HSE06 predicts that wurtzite InAs in P63mc has a theoretical smallest valence-to-conduction band separation at the same k-point of 0.47 eV. In the lab, InAs (wurtzite, P63mc) shows a band gap of 0.48 eV (nanostructure, 10 K, polarized photocurrent spectroscopy).
HSE06 gives orthorhombic gallium aluminum nitride (GaAl$_{2}$N$_{3}$) in No. 36 a theoretical smallest valence-to-conduction band separation at the same k-point of 4.78 eV. Measurements on GaAl2N3 (alloy, P63mc) find a band gap of 4.87 eV (film, optical transmittance and reflectance).
HSE06 gives normal spinel Fe$_{2}$ZnO$_{4}$ a theoretical smallest valence-to-conduction band separation at the same k-point of 2.93 eV and a crystallographic density D$_{x}$ of 5.32 g cm⁻³. In the lab, Fe2ZnO4 (Fd-3m) shows a smallest direct gap of 2.33 eV (spinel, ceramic, optical, partially inverted spinel, diffuse reflectance) and a density of 5.3 g/cm³ (franklinite, spinel, natural mineral, some Mn substitution, from specific gravity).
HSE06 gives pyrite-type MgTe$_{2}$ in No. 205 a theoretical smallest valence-to-conduction band separation at the same k-point of 1.89 eV.
HSE06 gives cubic magnesium mercury sulfide (Mg$_{3}$HgS$_{4}$) in No. 215 a theoretical smallest valence-to-conduction band separation at the same k-point of 2.99 eV and a theoretical band-gap energy (incl. SOC) of 2.95 eV.
HSE06 gives orthorhombic samarium gallium oxide (Sm$_{3}$GaO$_{6}$) in No. 36 (remark: 4f levels left out) a theoretical smallest valence-to-conduction band separation at the same k-point of 5.47 eV and a theoretical band-gap energy (incl. SOC) of 5.31 eV.
HSE06 predicts that triclinic indium tin oxide (In$_{4}$Sn$_{3}$O$_{12}$) in No. 2 has a theoretical smallest valence-to-conduction band separation at the same k-point of 2.87 eV. Measurements on In4Sn3O12 (R-3) find an optical gap of 3.5 eV (rough estimate from transmission spectrum, degenerate n-type sputtered film, optical transmission).
r2SCAN+U predicts that monoclinic yttrium tungsten oxide (Y$_{2}$W$_{2}$O$_{7}$) in No. 12 has a theoretical smallest valence-to-conduction band separation at the same k-point of 1.50 eV.
HSE06 predicts that monoclinic CuBSeS in No. 9 has a theoretical smallest valence-to-conduction band separation at the same k-point of 2.37 eV.
HSE06 gives tetragonal bismuth oxide (Bi$_{2}$O$_{3}$) in No. 114 a theoretical smallest valence-to-conduction band separation at the same k-point of 2.68 eV. In the lab, it shows a band gap of 2.58 eV (β, tetragonal).
HSE06 gives cubic magnesium chromium oxide (MgCr$_{2}$O$_{4}$) in No. 227 a theoretical smallest valence-to-conduction band separation at the same k-point of 4.76 eV, a crystallographic density D$_{x}$ of 4.43 g cm⁻³ and a formation energy ΔE$_{cp}$ relative to the most competing phases of -71 meV/atom. Measurements on MgCr2O4 (Fd-3m) find a density of 4.43 g/cm³. Measurements on MgCr2O4 (Fd-3m) find a band gap of 3.1 eV (nanostructure).
HSE06 gives tetragonal Al$_{2}$GeTe in No. 122 a theoretical smallest valence-to-conduction band separation at the same k-point of 1.61 eV.
HSE06 gives monoclinic ZrO$_{2}$ in No. 14 a theoretical smallest valence-to-conduction band separation at the same k-point of 5.26 eV. When it is measured, the smallest direct gap is 5.3 eV (monoclinic, electron energy loss spectroscopy).
HSE06 predicts that merwinite (MgCa$_{3}$Si$_{2}$O$_{8}$) has a theoretical smallest valence-to-conduction band separation at the same k-point of 6.85 eV.
HSE06 gives Ag3PO4 in P-3m1 a theoretical smallest valence-to-conduction band separation at the same k-point of 2.16 eV and a theoretical band-gap energy (incl. SOC) of 1.40 eV.
HSE06 predicts that orthorhombic potassium copper hafnium sulfide (KCuHfS$_{3}$) in No. 63 has a theoretical smallest valence-to-conduction band separation at the same k-point of 1.68 eV and a theoretical band-gap energy (incl. SOC) of 1.64 eV. As measured, it has a band gap of 1.7 eV (powder, diffuse reflectance) and an optical gap of 1.7 eV (roughly, at an unstated temperature, by diffuse reflectance, on a powder).